| crystal | symmetry | method | V/N [Å³ per atom] | measured |
|---|---|---|---|---|
| Al2AsP | P3m1 | DFT-PBE | 22.2 | - |
| NbRu3Al2 | P-3m1 | PET-MAD-S 1.6 (machine-learned potential) | 14.1 | - |
| α-quartz SiO$_{2}$ | - | DFT-PBEsol | 12.9 | volume = 12.56 Å³/atom (diffraction) |
| Pt$_{6}$AgAu$_{5}$ | I4mm | EAM (force field) | 16.0 | - |
| HfZrS$_{4}$ | P2/m | rev-vdW-DF2 | 21.8 | - |
| CSi5 | Amm2 | DFT-PBE | 16.9 | - |
| La$_{2}$MgZn | P4/mmm | PET-MAD-S 1.6 (machine-learned potential) | 28.9 | - |
| wolframite InTaO$_{4}$ | P2/c | DFT-r2SCAN | 12.1 | volume = 11.98 Å³/atom (diffraction) |